Simulation summary

## ordered ZnS0.5Te0.5 (R3m)
TPSS results
V/N: 24.0 Å³ per atom

## L12 GaNi3
MACE-MPA-0 (machine-learned potential) results
V/N: 11.5 Å³ per atom

## IrCu2Al6 (P2/m)
PBEsol results
V/N: 16.3 Å³ per atom

## Pb2HfTiO6 (Amm2)
PBEsol results
lattice constant a: 4.018 angstrom
lattice parameter b: 7.986 angstrom
lattice constant c: 8.247 angstrom
density: 9.247 g/cm³
average nearest-neighbor distance: 2.041 angstrom
minimum distance from Pb to any other atom: 2.453 angstrom

## KMgSb (P4/nmm), (110) biaxial strain, ε = -1.5%
PBEsol results
remark: doubtful
orientationally averaged effective hole mass (harmonic average): 0.516 m0

## Zn2NI, sheet
PBE results
remark: doubtful
CBM depth below vacuum: 3.86 eV

## β-Ga2O3, (001) biaxial strain, ε = +2.4%
optB88-vdW results
calculated energy band gap: 1.74 eV
measured: unstrained Ga2O3 (C2/m): band gap 4.8 eV (approximate)

## L12 Pt3In (Pm-3m), (111) biaxial strain, ε = +1.6%
SevenNet-l3i5 (machine-learned potential) results
strain energy: 6.106 meV atom⁻¹
average of the two in-plane principal stresses (tension taken as positive): 3.505 GPa

## YHfCoNi (Pmc21)
SCAN results
N(E) within ~0.2 eV of E_F: 0.731 states/eV per atom

## PbGe3 (P-4m2), keeping the SnGe3 lattice
r²SCAN+rVV10 results
incompressibility: 69 GPa

## CuPt-ordered In0.5Ga0.5As, (0001) biaxial strain, ε = +0.5%
PET-OMAD-S (machine-learned potential) results
remark: without LO-TO splitting
highest phonon wavenumber at q = 0 (without LO–TO splitting): 239 cm^-1

## MnAl3 (Pm-3m)
PBEsol results
V/N: 13.9 Å³ per atom

## NiCu2Al (R-3m), uniaxial strain ε = +2.25% along [0001]
PBEsol results
N(E) within ~0.2 eV of E_F: 0.613 states/eV per atom
mean magnitude of the group velocity on the Fermi surface: 4.447 10⁵ m/s
strain energy: 4.158 meV atom⁻¹
σ (uniaxial, tension positive): 5.030 GPa

## LiBiVO4 (Imma)
PBE+U results
formation energy per atom: -2.07 eV per atom

## IrSi (P213)
MACE-MPA-0 (machine-learned potential) results
incompressibility: 285 GPa

## PtCu6 (R-3m), (0001) biaxial strain, ε = -3%
r2SCAN results
V/N: 11.8 Å³ per atom

## half-Heusler YPtSb
PBEsol results
lattice constant a: 6.530 angstrom
density: 9.678 g/cm³
average nearest-neighbor distance: 2.828 angstrom
measured: a = 6.538 Å (MgAgAs type)

## BaZnSeTe (R3m)
PBE results
calculated energy band gap: 0.89 eV

## ordered Sn0.375Ge0.375Si0.25 (P3m1)
PET-OMAD-S (machine-learned potential) results
C44: 22.83 GPa

## MgCd5S3Se3 (P3m1)
PET-OMAD-S (machine-learned potential) results
C44: 13.37 GPa

## WMoO6 (P21/m), -3% uniaxial strain along [001]
rev-vdW-DF2 results
V/N: 12.4 Å³ per atom

## h-BN, uniaxial strain ε = -2% along [11-20]
PBE results
remark: doubtful
orientationally averaged effective hole mass (harmonic average): 0.947 m0

## CuBr-IV, (001) biaxial strain, ε = +0.75%
PET-OMat-S+D3(BJ) (machine-learned potential) results
V/N: 20.6 Å³ per atom
measured: unstrained CuBr (F-43m): volume 23.03 Å³/atom (diffraction)

## ZnSnO2 (P4mm)
mBJ results
remark: doubtful
orientationally averaged effective hole mass (harmonic average): 1.159 m0

## AlNbCSi (R3m)
SevenNet-l3i5 (machine-learned potential) results
remark: doubtful: it relaxed to a cell whose proportions differ from the given one's by over 8%
incompressibility: 175 GPa

## ZnSnN2 (R3m)
r2SCAN results
V/N: 13.6 Å³ per atom

## Al2O3 (R3m)
HSE06@PBE results
calculated direct gap E_g,dir: 5.804 eV
measured: Al2O3 (R-3c): band gap 8.8 eV

## ordered CuTa0.5Nb0.5O3 (R3)
PBE results
formation energy per atom: -1.97 eV per atom

## MgZnSSe (P3m1)
PBE results
formation energy per atom: -1.05 eV per atom

## ordered Hf0.5Zr0.5WMo (Imm2)
WC results
remark: doubtful: it includes the strain energy of another functional's geometry
formation energy per atom: -0.15 eV per atom

## ordered Hf0.25Zr0.5Ti0.25O2 (P2), ordered P2 structure with 25% unlike-atom pairs
WC results
remark: doubtful: it includes the strain energy of another functional's geometry
energy relative to the C222 ordering with 100% unlike pairs: 0.570 meV atom⁻¹

## ordered In0.875Al0.125As (Pmm2)
PET-OMAD-S (machine-learned potential) results
formation energy per atom: -0.22 eV per atom